Calculations on ordered PtSi0.75Ge0.25 (No. 6) ((001)-plane biaxial strain: +3%) with PBE yield a mean atomic volume of 16.2 Å3/atom.
With PBEsol, we obtain for Tl5Te3 (No. 140) ((100)-plane biaxial strain: +2%) a mean atomic volume of 31.4 Å3/atom. In the lab, unstrained Tl5Te3 (I4/mcm) shows a volume of 31.44 Å³/atom (diffraction).
With PBEsol, we obtain for olivine-type LiCdPO4 (-1.5% [100] uniaxial strain) a mean atomic volume of 11.5 Å3/atom. As measured, unstrained LiCdPO4 (Pna21) has a volume of 11.54 Å³/atom (diffraction).
Calculations on Rb2TlVF6 (No. 2) with PBE+U yield a mean atomic volume of 19.6 Å3/atom.
Calculations on hexagonal Ni2In (P63/mmc) (at 4 GPa) with PET-MAD-S 1.6 (machine-learned potential) yield a mean atomic volume of 13.2 Å3/atom. Experimentally, Ni2In (P63/mmc) at ambient pressure has a volume of 13.56 Å³/atom (diffraction).
With PBE, we obtain for alpha-copper indium diselenide (+1% [001] uniaxial strain) a mean atomic volume of 25.4 Å3/atom. Experiment gives unstrained CuInSe2 (I-42d) a volume of 24.30 Å³/atom (293 K, diffraction).
Calculations on W3SeO12 (No. 75) with PET-OMat-S (machine-learned potential) yield a mean atomic volume of 13.1 Å3/atom.
With PET-MAD-S 1.6 (machine-learned potential), we obtain for W2TiGeSi5 (No. 107) ((001)-plane biaxial strain: +2%) a mean atomic volume of 14.2 Å3/atom.
With optB86b-vdW, we obtain for TlGaSeTe (No. 164) a mean atomic volume of 30.3 Å3/atom.
Calculations on Fe2Co3Ag3 (P4mm) with PBE yield a mean atomic volume of 13.9 Å3/atom.
Calculations on MgCd3Zn2Te6 (No. 156) ((0001)-plane biaxial strain: +2%) with PBEsol yield a mean atomic volume of 32.8 Å3/atom.
With PBE+U, we obtain for EuPtCl4 (No. 60) a mean atomic volume of 25.9 Å3/atom.